Calculated properties

In2PBr [Pmn21], sheet, 2 layers by HSE06@PBE (remark: doubtful: the k-points may have missed a band edge, or a crossing of bands) -> IP 5.9 eV
face-centered cubic nickel, neutral lattice vacancy, relative to the pure elements, supercell of 27 atoms by PET-OMat-S (machine-learned potential) -> E_f 1.6 eV [experiment: Ni (fcc, Fm-3m): vacancy formation energy = 1.79 eV]
Sb2Se2Te, neutral Se vacancy (3-fold site) in a sheet, supercell of 35 atoms at an in-plane biaxial strain of -1.5%, chemical potentials of the pure elements by PBE -> E_f 1.5 eV
MnBiSe2I [C2/m, No. 12] by MACE-MPA-0 (machine-learned potential) -> average volume per atom 28 A^3/atom
SnS2 [I-42d], (110) surface, 8.1 Å film by HSE06@PBE -> IP 7.3 eV [experiment: SnS2 (P-3m1): ionisation energy = 6.54 eV]
(1 0 0) ordered Ta0.5Nb0.5N surface [Imm2, No. 44], d_slab = 7.4 Å by PBE -> electron work function 4.2 eV
Ti6SeS5 [P-6m2, No. 187], substitutional Te impurity at the S site (site 2 of 3), 5% Te doping by PBE (remark: doubtful: the average over energy may be far from the value at the Fermi level itself, and can even change the other way) -> DOS within ~0.4 eV of EF 0.689 states/eV per atom
3R-copper indium oxide by PBEsol -> average volume per atom 14 A^3/atom [experiment: volume = 13.60 Å³/atom (diffraction)]